- trigonal Mg2ZnO3 (P-3m1, trigonal), +2% biaxial strain parallel to (0001): DFT-PBEsol me* 0.32 m₀
- orthorhombic NiAuSn8 (C222, orthorhombic), +1.5% strain applied along the [001] axis: vdW-DF2 density of electronic states g(E) within roughly 0.2 eV on either side of the Fermi level 0.429 states/eV per atom
- tetragonal MnCoPd3Ni3 (P-4m2, tetragonal): DFT (r2SCAN) (remark: not the ground state; doubtful) total magnetic moment per atom 0.47 μB per atom
- orthorhombic NiCu (Cmmm, orthorhombic): DFT-PBE average volume per atom 11.4 A^3/atom
- orthorhombic LiMg14Zr (Amm2, orthorhombic): PET-OMat-S (machine-learned potential) ΔEf 0.03 eV/atom
- tetragonal HfZrTi2O8 (P422, tetragonal): SCAN (remark: doubtful) hole effective mass (harmonic mean over directions) 2.705 m₀
- PdSeS (P21/c), -1.6% biaxial strain in the (010) plane: DFT-PBEsol average volume per atom 20.3 A^3/atom
- TiMoS4 (P-6m2), +2.25% shear strain between [11-20] and [1-100]: PBE+D3(BJ) (remark: doubtful) density of electronic states g(E) within roughly 0.2 eV on either side of the Fermi level 0.192 states/eV per atom
- monoclinic CaCdBr4 (P2/m, monoclinic), +3% strain applied along the [001] axis: PBE+D3(BJ) E_strain 2.645 meV atom⁻¹, uniaxial stress σ (positive in tension) 0.932 GPa
- trigonal Hf2Ta (P-3m1, trigonal): PET-OMat-S (machine-learned potential) ΔEf 0.15 eV/atom
- Hg4S2SeTe (P3m1), on the lattice of Cd4S2SeTe: DFT (r2SCAN) (remark: without LO-TO splitting) top zone-centre optical mode 271 cm⁻¹
- cubic silver selenide (Fm-3m, cubic): PET-OMAD-S (machine-learned potential) average volume per atom 20.7 A^3/atom; vs experiment: Ag2Se (P212121): volume = 19.80 Å³/atom (diffraction)